Computed values

Within PBE+D3(BJ), Mo₂Se₃Te (P3m1) (-0.8% isotropic strain within the (0001) plane) is found to have an E_strained − E_unstrained of 1.848 meV atom⁻¹ and a ⟨σ∥⟩ (tension positive) of -1.683 GPa.

A sheet of ZrPtS4 was studied in PBE (remark: without LO-TO splitting), where its maximum zone-center phonon frequency (no LO-TO splitting) equals 321 1/cm.

ZnMg₆Se₇ (R3̄m) was studied in PBEsol, where its theoretical direct band gap equals 1.408 eV.

YIn3N4 (Cmmm) was studied in PBE, where its V/N equals 13.5 Å³/atom.

Within r2SCAN, TiSiC₂ (Cm) ((001)-plane biaxial strain: +2.4%, cell clamped out of plane) (remark: doubtful) is found to have an electron effective mass of 0.66 m0.

Within rVV10, Hf3VS8 (P-3m1) is found to have a cell parameter a of 3.598 Å, a lattice constant c of 23.10 Å, a mass density of 5.404 g cm⁻³, an average nearest-neighbor distance ⟨dNN⟩ of 2.529 Å, a d_min(Hf–first shell) of 2.554 Å and a longest Hf–X distance (X = first-shell neighbor) of 2.554 Å.

Within PBE, V3PdZn8 (P4/mmm) (remark: not the ground state; doubtful) is found to have a V/N of 14.3 Å³/atom.

RuH₃ (R3̄c) (pressurized to 8 GPa) was studied in PBE, where its net magnetic moment μ equals 0.03 Bohr magnetons per atom.

Co₄Ca₄Si₃ (C2/c) was studied in PBE, where its formation energy from the elements equals -0.33 eV per atom.

CoMnSb₂As₂ (Pm) (pressurized to 12 GPa) was studied in PBE, where its V/N equals 16.6 Å³/atom.

Ta₂WNbS₃Te₃Se₂ (P3m1) (-1% isotropic strain within the (0001) plane) was studied in rVV10, where its out-of-plane strain ε⊥ for the (0001) orientation equals 0.381 %.

wurtzite AlN (P63mc) was studied in r2SCAN, where its V/N equals 10.4 Å³/atom. As measured, it has a volume of 10.43 Å³/atom (diffraction).

Ag2ClI (R-3m) was studied in RPBE, where its formation energy from the elements equals -0.31 eV per atom.

Within r²SCAN+D3(BJ), Hg₂AsI (R3m) (remark: doubtful: it includes the strain energy of another functional's geometry) is found to have a formation energy from the elements of -0.16 eV per atom.

Within PET-OMat-S (machine-learned potential), Ti₃SiC₄ (P4̄3m) is found to have a V/N of 12.6 Å³/atom.

Within MACE-MPA-0 (machine-learned potential), NbCrCN (P4/mmm) (remark: not the ground state) is found to have a V/N of 10.0 Å³/atom.

Within revPBE, a free-standing 2D crystal of MoWS₄ (uniaxially strained by +3.2% along a shortest lattice vector) is found to have an E_strained − E_unstrained of 10.58 meV atom⁻¹ and a uniaxial membrane stress (negative in compression) of 3.557 N/m.

Within EAM (force field), Co₆MoW (P6̄m2) (pressurized to 15 GPa) is found to have a V/N of 11.3 Å³/atom.

AlB3N4 (Pmm2) (at 1 GPa) was studied in PBE+D3(BJ), where its longest B–X distance (X = first-shell neighbor) equals 1.577 Å and its ΔV/V0 equals -3.106 %.

Ni₆Pd (Immm) was studied in MEAM (force field), where its lowest Γ-point phonon frequency excluding acoustic modes (imaginary reported as negative) equals 88.85 1/cm.

Within PET-OMat-S (machine-learned potential), TaFeLaKO₆ (F4̄3m) is found to have a V/N of 12.4 Å³/atom.

Within PET-OMat-S (machine-learned potential), Al₂Sc₃N₅ (R3̄m) ((0001)-plane biaxial strain: -4.5%, cell clamped out of plane) is found to have an E_strained − E_unstrained of 78.45 meV atom⁻¹ and a ⟨σ∥⟩ (tension positive) of -29.81 GPa.

B20 cobalt monogermanide (P2₁3) was studied in LAK, where its V/N equals 12.4 Å³/atom.

ZrHf₅N₆ (P2/m) (+2% isotropic strain within the (001) plane) was studied in r2SCAN (remark: doubtful), where its E_strained − E_unstrained equals 13.91 meV atom⁻¹.